Calculated properties

Compound, Symmetry, Method, Result, experiment
K3Fe2O4, Fdd2, r2SCAN+U, volume 15.9 Å^3/atom, K3Fe2O4 (Fddd): volume = 16.22 Å³/atom (diffraction)
orthorhombic cobalt beryllium phosphide CoBeP, Pnma, r²SCAN, incompressibility 162 GPa, -